DFT results

SCAN+rVV10 predicts that TiNbCo2Si4 (titanium niobium cobalt silicide) (space group P-4m2) has a calculated energy band gap of 0.00 eV. GAM gives inverse Heusler Fe2CoSi (space group F-43m) ((001)-plane biaxial strain: +1%) a magnetic moment of 1.47 μ_B/atom. In experiments on unstrained Fe2CoSi (F-43m), the saturation moment per atom is 1.3 μB (polycrystal, 1.8 K, SQUID magnetometry).